When In2Ga2SbAs3 (P4mm) is calculated with HISS (remark: doubtful: the cell and its end members may not have kept one structure), the energy of mixing ΔE_mix (reference states: InGaSb2 and InGaAs2, both in space group P4/nmm) is 3.956 meV/atom.
When TaTiC (Cm) (keeping the TaVC lattice) is calculated with GGA-PBEsol, the calculated band gap is 0.00 eV.
We ran HSE on MgGe2S2Se (Immm) and found that its calculated smallest direct gap is 1.327 eV.
When zinc oxide (ZnO) (P63mc) is calculated with PET-OMAD-S (machine-learned potential), the cell volume per atom is 11.8 A^3/atom.
We ran r²SCAN on CaYS2 (P4/mmm) and found that its calculated band gap is 0.00 eV.
We ran GGA-PBEsol on AuInTe2 (R3m) (remark: without LO-TO splitting) and found that its highest phonon wavenumber at q = 0 (without LO–TO splitting) is 172 cm⁻¹.
We ran PET-MAD-S 1.6 (machine-learned potential) on K3Zn2F7 (I4/mmm) (+0.8% biaxial strain parallel to (100)) and found that its cell volume per atom is 14.5 A^3/atom. Experimentally, unstrained K3Zn2F7 (I4/mmm) has a volume of 14.54 Å³/atom (diffraction).
We ran r²SCAN+SOC on MgLu2GeO6 (R3) and found that its cell volume per atom is 11.1 A^3/atom.